* Ba₇O₁₂ (I4mm, tetragonal): HSE calculated least direct gap 2.33 eV
* MgCoO2 (Fd-3m): r2SCAN+U magnetic moment 0.75 μB per atom
* iridium antimonide (IrSb₂) (P2₁/c, monoclinic): r²SCAN volume 22.4 Å³ per atom
* rubidium sodium scandium fluoride (RbNa₂ScF₆) (P6₃, hexagonal): r²SCAN formation energy -3.50 eV per atom
* jadeite (NaAlSi2O6) (C2/c): r²SCAN volume 10.1 Å³ per atom; vs lab value: volume 10.03 Å³/atom (157 K, diffraction)
* Ti₂Pd₂In intermetallic (P4/mbm, tetragonal): r²SCAN density 8.30 g/cm³, energy above competing phases 8 meV/atom, cohesive energy 4.53 eV/atom, states at Fermi level 0.79 per eV per atom
* YNi2Sn (P63/mmc): r²SCAN volume 17.6 Å³ per atom
* lanthanum nickel boride (La₂Ni₅B₄) (C2/m, monoclinic): r²SCAN bulk modulus 147 GPa